{"formula": "γ-Ga", "sg": "Cmcm, #63", "xc": "r²SCAN", "net spin moment [Bohr magnetons per atom]": 0.00}
{"formula": "hexagonal NiTa3S6", "sg": "P6_322, #182", "xc": "r²SCAN", "V/N [Å³/atom]": 17.3}
{"formula": "trigonal Hf2CO2", "sg": "P-3m1, #164", "case": "(0001)-oriented surface", "xc": "r²SCAN", "ionization potential (IP) [eV]": 5.23}
{"formula": "WC-type ZrS", "sg": "P-6m2", "case": "(20-21) surface", "xc": "r²SCAN", "surface energy per unit area [J/m2]": 1.74}
{"formula": "orthorhombic NiPtGe", "sg": "Pnma, #62", "case": "(100)-oriented surface, spin-paired calculation", "xc": "r²SCAN", "vacuum work function [eV]": 4.94}
{"formula": "monoclinic TlPb2Cl7", "sg": "C2/m, #12", "xc": "r2SCAN+rVV10", "V/N [Å³/atom]": 27.5}
{"formula": "NaBaMgAg", "sg": "P4/nmm", "xc": "r²SCAN", "V/N [Å³/atom]": 33.7}
{"formula": "orthorhombic CeRuC2", "sg": "Amm2, #38", "xc": "r2SCANh", "maximum atomic magnetic moment μ_max [μB]": 0.84, "magnetization [T]": 0.00}
{"formula": "tetragonal LuCuGa3", "sg": "I4mm, #107", "xc": "r²SCAN", "V/N [Å³/atom]": 17.1}
{"formula": "H3C–Si(O)(O)–O–Si–SH dimers at −1.5% strain", "xc": "VASP (PBE, initial state)", "Si 2p CLS (right atom) [eV]": 0.82}
{"formula": "cubic LaAuBi", "sg": "F-43m, #216", "case": "(110)-oriented surface", "xc": "r²SCAN", "surface energy per unit area [J/m2]": 0.54}
{"formula": "rhombohedral CeHfN2", "sg": "R-3m, #166", "xc": "r²SCAN", "remark": "the magnetic order is undecided", "net spin moment [Bohr magnetons per atom]": 0.00}
{"formula": "orthorhombic KNa2AuO2", "sg": "Pnnm, #58", "experiment": "volume 18.71 Å³/atom (diffraction)", "xc": "r²SCAN", "V/N [Å³/atom]": 17.9}
{"formula": "Pb2BiF7", "sg": "I4", "xc": "r²SCAN", "theoretical minimum direct energy gap [eV]": 4.97}
{"formula": "rhombohedral La2GeI2", "sg": "R-3m, #166", "experiment": "volume 37.51 Å³/atom (diffraction)", "xc": "optB86b-vdW", "V/N [Å³/atom]": 37.0}
{"formula": "K2TaF7", "sg": "P21/c", "xc": "r²SCAN", "net spin moment [Bohr magnetons per atom]": 0.00}